formula; symmetry; case; theory; remark; atomic volume [A^3/atom]; lab value
monoclinic MgGeO₃; C2/m; -; PET-OMAD-S (machine-learned potential); -; 11; MgGeO3 (C2/c): volume = 10.88 Å³/atom (293 K, diffraction)
monoclinic Au-Ag compound Au₃Ag₂; C2/m; -; HSE06 hybrid DFT; -; 18; -
orthorhombic YFBr₂; Immm; -; SCAN+rVV10; -; 28; -
monoclinic gold aluminum sulfide (AuAlS₂); C2/c; (001) biaxial strain, ε = +1.5%; PET-OMat-S (machine-learned potential); -; 20; -
cubic lutetium tin oxide (Lu₂Sn₂O₇); Fd-3m; -; r2SCAN meta-GGA; -; 12; -
YPd2In; P63/mmc; at 9 GPa; DFT (PBEsol); -; 18; -
orthorhombic V-Mo-Mn-Cr compound V₆Mo₃MnCr₂; Cmmm; +2.4% axial strain in the [010] direction; r²SCAN+rVV10; -; 13; -
zinc selenide (ZnSe); -; +1.5% axial strain in the [111] direction; GAM; -; 25; unstrained ZnSe (F-43m): volume = 22.55 Å³/atom (diffraction)
gamma′-Ni3Al; Pm-3m; -; DFT-LDA; doubtful; 11; -
trigonal SnGe₅Se₅Te; P3m1; -; r²SCAN+SOC; -; 25; -
trigonal tin lead selenide (SnPb₅Se₆); P-31m; -; GFN1-xTB (tight binding); -; 25; -
hcp Al; P63/mmc; +0.8% uniaxial strain along [0001]; MS2; -; 17; unstrained Al (Fm-3m): volume = 16.60 Å³/atom (diffraction)
trigonal Al₂BPAs₂; P3m1; (0001) biaxial strain, ε = +1%; r2SCAN meta-GGA; -; 19; -
orthorhombic Mo-Rh-Pt compound Mo₄Rh₃Pt; Cmm2; -; r²SCAN+SOC; -; 15; -
hcp Fe; -; -; r2SCAN meta-GGA; -; 10; Fe (Im-3m): volume = 11.64 Å³/atom (10 K, diffraction)
monoclinic zinc nickel vanadium oxide (ZnNi₅V₄O₁₆); C2/m; -; MACE-MPA-0 (machine-learned potential); -; 11; -